Computed values

GGA-PBEsol gives Hg₇Se₅Te₂ (No. 160) a volume of 30.4 Å³/atom.
Measurements on ZnSe (F-43m) find a volume of 22.55 Å³/atom (diffraction). GGA-PBEsol gives the zinc selenide ZnSe (No. 225) a volume of 18.4 Å³/atom.
HSE predicts that intermetallic HfTaAl₄ (No. 216) (in the unit cell of HfZrAl₄) has a calculated band gap of 0.00 eV.
CHGNet 0.3.0 (machine-learned potential) gives rock-salt HfN (No. 225) (uniaxially strained by +1.6% along [111], zero transverse strain) an energy relative to the unstrained cell of 2.393 meV/atom and a uniaxial stress, positive in tension of 4.134 GPa.
LDA predicts that ZnIn₃PSe₄ (No. 1) (remark: doubtful: it includes the strain energy of another functional's geometry) has an energy of formation of -0.48 eV/atom.
r²SCAN predicts that Be₂Cd₃S₃Se₂ (No. 160) (remark: doubtful) has a mean electronic relative permittivity of 5.803 and a long-wavelength refractive index (mean over directions) of 2.409.
PET-OMat-S (machine-learned potential) gives the cesium potassium palladium hydride CsKPdH₂ (No. 160) an elastic constant C44 of 4.73 GPa, a Poisson's ratio (Hill average) of 0.340, a longitudinal speed of sound in a polycrystal of 2.327 km/s, a transverse speed of sound in a polycrystal of 1.146 km/s and an elastic Debye temperature of 123.1 K.
r2SCAN+D3(BJ) predicts that Te₂O₃F₂ (No. 2) (-1% (001) biaxial strain) (remark: without LO-TO splitting) has a top optical phonon of 735 cm-1.
r²SCAN predicts that LaTeF (P63/mmc) has a calculated smallest direct gap of 1.270 eV.
GGA-PBEsol gives intermetallic TiCu₂Ga (No. 225) an energy of formation of -0.28 eV/atom.
r²SCAN predicts that Pd₂Cl₅F₃ (No. 8) (-2.4% (001) biaxial strain) has a lowest optical phonon at the zone centre (negative if imaginary) of 59.00 cm⁻¹.
rev-vdW-DF2 gives the indium lead telluride InPbTe (No. 166) (remark: doubtful: it includes the strain energy of another functional's geometry) an energy of formation of -0.02 eV/atom.
r2SCAN+D3(BJ) predicts that TiAs₂O₆H₂ (No. 147) has a volume of 11.8 Å³/atom.
optPBE-vdW gives Ta₃Ge₅As (No. 5) a density of states within about 0.2 eV of the Fermi level of 0.358 states/eV per atom.
r²SCAN gives the lanthanum ruthenium gallium antimonide La₂RuGaSb (No. 123) a density of states within about 0.2 eV of the Fermi level of 0.376 states/eV per atom.
HSE gives stannite-type Cu₂ZnSnS₄ (+0.75% strain applied along the [100] axis) a calculated smallest direct gap of 1.242 eV, an energy relative to the unstrained cell of 0.165 meV/atom and a uniaxial stress, positive in tension of 0.381 GPa.
AK13 predicts that the strontium nickel fluoride SrNi₂F₆ (No. 162) has a net moment of 0.44 μB/atom.
PET-OMat-S (machine-learned potential) predicts that Ti4MoWAl6 (C2/m) (-0.8% uniaxial strain along [010]) has a lowest optical phonon at the zone centre (negative if imaginary) of 115.3 cm⁻¹.
HISS predicts that the cesium potassium thallium chloride CsK₂TlCl₄ (No. 10) (+1.6% (001) biaxial strain) has a calculated smallest direct gap of 5.577 eV, an energy relative to the unstrained cell of 1.191 meV/atom and a mean in-plane stress, positive in tension of 0.341 GPa.
r²SCAN gives the vanadium tungsten niobium carbide VW₂NbC₄ (No. 65) a volume of 10.2 Å³/atom.
HSE gives the strontium molybdenum fluoride SrMoF₆ (No. 148) a largest spin moment on one atom of 1.288 μB.
r²SCAN gives the yttrium nitride Y₃N (No. 167) a density of 4.912 g/cm³, a mean distance to the nearest neighbour of 2.448 Å, a lattice constant a of 6.211 Å, a lattice constant c of 17.05 Å and a mean distance from the N site to its 6 nearest neighbours of 2.448 Å.
PET-MAD-S 1.6 (machine-learned potential) predicts that LaScAuSi2 (I-4m2) has a lowest optical phonon at the zone centre (negative if imaginary) of 68.19 cm⁻¹.
CHGNet 0.3.0 (machine-learned potential) predicts that the potassium lithium copper bromide KLiCu₂Br₄ (No. 23) (+1% strain applied along the [010] axis) (remark: without LO-TO splitting) has a top optical phonon of 276 cm-1.